AgAu₂TeSe₃Cl in Cm
functional: LDA
V/N: 23.8 Å³ per atom

Zn₂Co₂N in P4/mmm
functional: HSE06
V/N: 11.6 Å³ per atom

Cu2In in Cmcm
functional: r2SCAN
remark: without LO-TO splitting
highest Γ-point phonon frequency: 215 cm-1

CZTS in I4̄
functional: DD-r2SCANH
calculated band gap: 1.18 eV

HfAuZn2 in F-43m
functional: PBEsol
ρ(300 K): 27.2 μΩ cm

Ba2RuInO6 in Fm-3m
functional: HSEsol
remark: not the ground state
calculated band gap: 2.28 eV

ordered VGe₀.₇₅Sn₀.₂₅ in R3m
functional: r2SCAN
frequency of the lowest Γ-point optical mode (negative values denote imaginary frequencies): -28.10 cm-1

LiZn₂AlO₄ in I4̄2m
functional: r2SCAN
CBM effective mass: 0.34 m0

Mo2N in R-3m, at 2 GPa
functional: MACE-MPA-0 (machine-learned potential)
V/N: 11.8 Å³ per atom
experiment: Mo2N (I41/amd) at ambient pressure: volume = 11.76 Å³/atom (diffraction)

ZrW₂Mo₂C₅ in P3m1
functional: HSE06
DOS near E_F (about ±0.2 eV): 0.291 states/eV per atom

lead dioxide in Pnma
functional: HSE06
V/N: 13.1 Å³ per atom
experiment: PbO2 (P42/mnm): volume = 13.88 Å³/atom (diffraction)

manganese metasilicate in R3̄, ε_biax = +1.6% in the (0001) plane
functional: HSE06
lattice strain perpendicular to the (0001) planes: -1.014 %

PtPdAgMg in Pmmm
functional: HSEsol
frequency of the lowest Γ-point optical mode (negative values denote imaginary frequencies): 108.9 cm-1

La₂Co₄Bi₃As in Amm2
functional: HSE06
remark: doubtful: the cell isn't fully relaxed
V/N: 22.7 Å³ per atom

Ti₅Cu in Cmmm
functional: HSE06
heat of formation: 0.09 eV atom⁻¹

Mg₃HgRhNi in C2
functional: PET-OMat-S (machine-learned potential)
V/N: 18.3 Å³ per atom

MnPtNi₂ in C2/m
functional: HSE06
net spin moment: 1.55 μ_B/atom

HfZrV₂Ge₂ in I4mm
functional: PET-OMAD-S (machine-learned potential)
remark: without LO-TO splitting
highest Γ-point phonon frequency: 287 cm-1

calcium orthostannate in Pbam, ε_biax = -3% in the (001) plane
functional: rigid-ion Morse (force field)
total energy per atom referenced to zero strain: 19.19 meV atom⁻¹
average in-plane stress (tensile positive): -7.966 GPa

Hf4N in Cmmm, on the lattice of Ti4N
functional: HSE06
DOS near E_F (about ±0.2 eV): 0.291 states/eV per atom

Y₂PdAg in P4/mmm
functional: r2SCAN
V/N: 22.6 Å³ per atom

Ta3RuVN5 in P3m1
functional: HSE06
heat of formation: -0.72 eV atom⁻¹

Ti3BC3 in P4/mmm
functional: PET-OMAD-S (machine-learned potential)
remark: without LO-TO splitting
highest Γ-point phonon frequency: 1345 cm-1

Ti₂WPt in Fm3̄m
functional: HSE06
V/N: 15.3 Å³ per atom

ZrV₂Mo₃ in P2/m
functional: LDA
calculated band gap: 0.00 eV

ordered HgS₀.₅Te₀.₅ in P4̄m2, ε_biax = +3% in the (001) plane
functional: SCAN+rVV10
V/N: 29.8 Å³ per atom

Ge3Si5 in R3m, -1.6% uniaxial strain along [0001]
functional: HSE12s
frequency of the lowest Γ-point optical mode (negative values denote imaginary frequencies): 65.33 cm-1

Na₂Mg₂PSb in P4mm
functional: PBEsol
CBM effective mass: 0.20 m0

TiTaHfAl₅ in P4/mmm
functional: r2SCAN
V/N: 16.6 Å³ per atom

YCuMnGe₂ in I4̄m2, -1.5% axial strain in the [110] direction
functional: MACE-MPA-0 (machine-learned potential)
V/N: 17.4 Å³ per atom

Ba₂LaSbO₆ in Fm3̄m
functional: HSE06
V/N: 16.2 Å³ per atom

Ca2AuMg in P4/mmm
functional: MACE-MPA-0 (machine-learned potential)
remark: without LO-TO splitting
highest Γ-point phonon frequency: 216 cm-1